DFT results

At the PET-MAD-S 1.6 (machine-learned potential) level, tetragonal GeSb₂Te₄ [I-4m2] (remark: without LO-TO splitting) shows a highest optical phonon frequency at Γ of 119 1/cm. Experimentally, GeSb2Te4 (alloy, R-3m) has a highest zone-centre phonon of 172.5 cm⁻¹ (film, Raman scattering at 633 nm). At the rSCAN level, PbSi4C4Sn [P3m1] (+2.4% biaxial strain in the (0001) plane) shows a DOS near E_F (about ±0.2 eV) of 0.165 states/eV per atom. At the PET-OMat-S (machine-learned potential) level, hexagonal TaGe₂ [P6₂22] (uniaxially strained by -1.5% along [0001]) shows a volume of 16.4 A^3/atom. In the lab, unstrained TaGe2 (P6222) shows a volume of 15.79 Å³/atom (diffraction). According to GGA-PBEsol, orthorhombic Hf₂ZrNbO₈ [Pmm2] (uniaxially strained by +2% along [100]) has an energy relative to the unstrained structure of 3.359 meV atom⁻¹ and an axial stress under uniaxial loading (tensile positive) of 5.219 GPa. According to PET-MAD-S 1.6 (machine-learned potential), trigonal C₅Si [P-3m1] has a modulus of rigidity (Hill average) of 312.9 GPa, a Young's modulus E in the Hill approximation of 720.1 GPa, a single-crystal elastic constant C11 of 740.6 GPa, a single-crystal elastic constant C12 of 131.9 GPa, a single-crystal elastic constant C13 of 94.17 GPa and a single-crystal elastic constant C33 of 987.5 GPa. At the GGA-PBEsol level, tetragonal PtSn₄ [P4/nbm] shows a heat of formation of -0.32 eV per atom. According to PET-MAD-S 1.6 (machine-learned potential), monoclinic Zr₂As₃NS₁₂ [Pm] has a volume of 25.2 A^3/atom. At the GGA-PBEsol level, orthorhombic BaPbHf₂O₆ [Amm2] shows a density of 9.357 g/cc, an average nearest-neighbor distance of 2.160 Å, a lattice parameter a of 8.254 Å, a cell parameter along the b axis of 5.830 Å, a length of lattice vector c of 5.883 Å and an average distance from the Hf site to its 6 nearest neighbors of 2.072 Å. According to LAK, CuAu-I-type MnPd ([100]–[001] shear strain: +3.6%) has a net magnetic moment μ of 0.00 μB/atom. At the GGA-PBEsol level, orthorhombic MoAg [Cmmm] shows a volume of 15.7 A^3/atom. At the GGA-PBE level, monoclinic Sc₃In₂Al₃N₈ [Cm] (+1.5% isotropic strain within the (010) plane) (remark: doubtful) shows an electron effective mass m* of 1.58 m₀. At the PBEsol+SOC level, orthorhombic Cd₃CTe [Pmmm] (at 1 GPa) shows a DOS near E_F (about ±0.2 eV) of 0.238 states/eV per atom.